Simulation summary

Q: What does PBEsol give for MoRb2H4Br2 (I4/mmm, No. 139) (remark: without LO-TO splitting)?
A: The highest zone-center phonon frequency is 1613 cm⁻¹.

Task: estimate the HSE06 result for SbSeO (I4/mmm, No. 139) (on the lattice of SbSO).
Answer: calculated band gap 0.00 eV

Task: estimate the MS1 result for Zn3CdS4 (Amm2, No. 38) (-0.8% biaxial strain in the (001) plane).
Answer: energy relative to the unstrained cell 0.916 meV/atom and mean in-plane stress, positive in tension -0.668 GPa

Task: estimate the HSE06 result for GeTaSi2C3Sn (Cm, No. 8).
Answer: volume 15.2 Å³ per atom

Task: estimate the PBEsol result for stannite SnZnCu2S4 (+3% uniaxial strain along [100]).
Answer: volume 19.5 Å³ per atom
Experimentally, unstrained SnZnCu2S4 (I-4) has a volume of 20.02 Å³/atom (293 K, diffraction).

Task: estimate the PBEsol result for GaAl2B2N5 (R3m) (-2.25% biaxial strain in the (0001) plane) (remark: doubtful).
Answer: lattice thermal conductivity along the c axis at 300 K 19.68 W/(m K)

Q: What does r2SCAN give for SnSi7 (I-42m)?
A: The density is 3.025 g/cm³, the mean distance to the nearest neighbour is 2.382 Å, the lattice constant a is 5.577 Å, the lattice constant c is 11.13 Å and the mean distance from the Sn site to its 4 nearest neighbours is 2.560 Å.

Q: What does SevenNet-0 (machine-learned potential) give for GaFe2Y2 (Immm, No. 71) (remark: doubtful: it relaxed to a cell whose proportions differ from the given one's by over 8%)?
A: The shear modulus (Hill average) is 23.07 GPa, the Young's modulus (Hill average) is 63.19 GPa, the Poisson's ratio (Hill average) is 0.370, the longitudinal speed of sound in a polycrystal is 4.169 km/s, the transverse speed of sound in a polycrystal is 1.895 km/s and the elastic Debye temperature is 240.2 K.

Task: estimate the LDA result for GaCdRhIr (F-43m, No. 216).
Answer: volume 14.6 Å³ per atom

Q: What does r2SCAN give for Sn2SrBa3Te6 (Cm, No. 8)?
A: The volume is 39.5 Å³ per atom.

Task: estimate the N12-SX result for Mg2STe (I-42d, No. 122).
Answer: calculated band gap 3.60 eV

Task: estimate the GW (G0W0 from PBEsol) result for Ca5SrO6 (C2/m, No. 12).
Answer: calculated band gap 5.68 eV

Task: estimate the PBEsol result for CsCaAs (P4/nmm).
Answer: mean electron effective mass 0.22 electron masses

Q: What does r2SCAN+D3(BJ)-ATM give for In3VO4Cl4 (Fmm2, No. 42)?
A: The volume is 18.8 Å³ per atom.

Task: estimate the rev-vdW-DF2 result for GaZnNb4C2 (P-6m2, No. 187) (remark: doubtful: it includes the strain energy of another functional's geometry).
Answer: formation energy -0.52 eV per atom

Task: estimate the rev-vdW-DF2 result for Fe2Mn2YLaP4 (C222, No. 21).
Answer: density of states within about 0.2 eV of the Fermi level 0.622 states/eV per atom

Task: estimate the HSE06 result for AlIrOsHf (F-43m, No. 216).
Answer: calculated band gap 1.07 eV

Q: What does optB88-vdW give for beta-InSe?
A: The lowest optical phonon at the zone centre (negative if imaginary) is 17.53 cm⁻¹.

Q: What does PBEsol give for YKSSe (R3m, No. 160)?
A: The elastic Debye temperature is 299.9 K.

Q: What does HSE06+D3 give for AuC2N3 (Cmcm) (+2.4% biaxial strain in the (001) plane)?
A: The volume is 15.9 Å³ per atom.

Q: What does r2SCAN give for NiAs-type MgTe (P63/mmc, No. 194) (-1.5% biaxial strain in the (11-20) plane)?
A: The static dielectric constant is 17.3.
Measurements on unstrained MgTe (β, wurtzite, P63mc) find a static permittivity of 6.1.

Q: What does HSE06 give for W4Ta (I4/m, No. 87)?
A: The volume is 16.2 Å³ per atom.

Task: estimate the PBEsol result for Au2Pt3PdHf2 (C222, No. 21).
Answer: longitudinal speed of sound in a polycrystal 4.349 km/s, transverse speed of sound in a polycrystal 2.265 km/s and elastic Debye temperature 297.5 K

Q: What does HSEsol+SOC give for TlLiNa2Cl6 (Fm-3m, No. 225)?
A: The calculated band gap is 2.85 eV.